Computed values

Within DFT-HSE06, SrCeN$_{2}$ in #166 is found to have a cell volume per atom of 16.8 Å³/atom. When it is measured, the volume is 17.00 Å³/atom (diffraction).

face-centered cubic nickel was studied in MEAM (force field), where its cell volume per atom equals 10.9 Å³/atom. In experiments on Ni (Fm-3m), the volume is 10.94 Å³/atom (diffraction).

Within SevenNet-0 (machine-learned potential), SrZrAs$_{2}$ in #194 is found to have a cell volume per atom of 25.3 Å³/atom.

Within DFT-PBEsol, Hf$_{2}$CoNi in #38 is found to have a cell volume per atom of 15.4 Å³/atom.